Computed values

cubic AgCuCoGe (#216), at 10 GPa
functional: SevenNet-l3i5 (machine-learned potential)
volume: 13 Å³ per atom

trigonal Sr2H3I (#164), uniaxially strained by +2% along [1-100]
functional: DFT (r2SCAN)
theoretical smallest direct gap: 3.135 eV

tetragonal Pb5SSe4 (#139)
functional: MACE-MPA-0 (machine-learned potential)
lowest optical phonon at the zone centre (negative if imaginary): -51.23 cm⁻¹

cubic Cs2IBr (#225), biaxial ε∥ = -1.6%, (001) plane
functional: DFT-PBE
remark: without LO-TO splitting
highest zone-center phonon frequency: 65 cm⁻¹

MnSO4 (Cmcm)
functional: PET-OMat-S (machine-learned potential)
volume: 13 Å³ per atom
lab value: volume = 12.09 Å³/atom (diffraction)

rhombohedral MgI2 (magnesium iodide) (#166), biaxial ε∥ = -0.8%, (0001) plane
functional: SevenNet-l3i5+D3(BJ) (machine-learned potential)
remark: without LO-TO splitting
highest zone-center phonon frequency: 235 cm⁻¹

rhombohedral CaCN2 (calcium cyanamide) (#166)
functional: SCAN
volume: 14 Å³ per atom
lab value: volume = 14.54 Å³/atom (diffraction)

Sn2Si3C5 (R3m)
functional: optB88-vdW
formation energy: 0.7 eV per atom

Mn2PAs (Pmn21)
functional: DFT-PBEsol
longest distance from As to its first shell of neighbours: 2.743 Å

tetragonal Co2B (dicobalt boride) (#140)
functional: DFT-PBEsol
density of states within about 0.2 eV of the Fermi level: 1.064 states/eV per atom
spin polarisation near the Fermi level: -49.62 %
largest spin moment on one atom: 0.902 μB
lab value: ordered moment = 0.764 μB (for Co, saturation magnetization)

rhombohedral CdZn2O3 (#146), at 5 GPa
functional: DFT-PBEsol
lattice constant a: 5.721 Å
lattice constant c: 16.12 Å
density: 6.349 g/cm³
mean distance to the nearest neighbour: 1.980 Å

PbSnP2 (R3m), +1.5% biaxial strain in the (0001) plane
functional: r2SCAN+D3(BJ)
energy relative to the unstrained cell: 3.929 meV/atom
mean in-plane stress, positive in tension: 1.337 GPa

cubic Pb2AlTaO6 (#225)
functional: MACE-MPA-0 (machine-learned potential)
remark: without LO-TO splitting
highest zone-center phonon frequency: 766 cm⁻¹

cubic perovskite potassium manganese fluoride (#221)
functional: PBE+U
net magnetic moment: 0.0 μB per atom

monoclinic Sn4S2TeSe (#6)
functional: rVV10
volume: 29 Å³ per atom

monoclinic GeSi2C2Sn (#8), biaxial ε∥ = -0.75%, (100) plane
functional: DFT-PBE
density of states within about 0.2 eV of the Fermi level: 0.103 states/eV per atom
energy relative to the unstrained cell: 1.530 meV/atom
mean in-plane stress, positive in tension: -1.988 GPa

stannite copper cadmium germanium selenide (#121), biaxial ε∥ = -0.75%, (110) plane
functional: DFT-PBE
theoretical band gap: 0.0 eV
lab value: unstrained Cu2CdGeSe4 (tetragonal stannite, I-42m): band gap = 1.2 eV (single crystal, 300 K, optical absorption)

PbSb2Te4, freestanding sheet
functional: DFT (r2SCAN)
formation energy: -0.2 eV per atom

monoclinic In4Al4N5P3 (#6)
functional: RPBE
remark: doubtful: it includes the strain energy of another functional's geometry
formation energy: -0.3 eV per atom

tetragonal In2PAs (#115), +6.75% [001]/[100] shear strain
functional: DFT-PBE
energy relative to the unstrained cell: 14.46 meV/atom
shear stress: 2.489 GPa

YGaAl2N4 (P-42m), on the lattice of InGaAl2N4
functional: DFT-PBEsol
static dielectric constant: 11

WN2 (P63/mmc), +2.4% uniaxial strain along [0001]
functional: DFT-PBE
lattice constant a: 2.917 Å
lattice constant c: 7.982 Å
density: 11.96 g/cm³
mean distance to the nearest neighbour: 1.658 Å
shortest distance from W to its first shell of neighbours: 2.116 Å
longest distance from W to its first shell of neighbours: 2.116 Å
lab value: unstrained WN2 (phase not stated): density = 7.7 g/cm³ (298 K)

orthorhombic CoZnSnO4 (#74)
functional: DFT (r2SCAN)
largest spin moment on one atom: 2.670 μB

cinnabar mercury telluride, biaxial ε∥ = +2%, (0001) plane
functional: PBE+D3(BJ)-ATM+SOC
energy relative to the unstrained cell: 2.698 meV/atom
mean in-plane stress, positive in tension: 0.686 GPa